Computed values

r2SCAN run on L12 Ni₃Ti finished: formation energy per atom = -0.45 eV per atom [measured: Ni3Ti (P63/mmc): formation enthalpy -169 kJ/mol (by direct synthesis calorimetry)]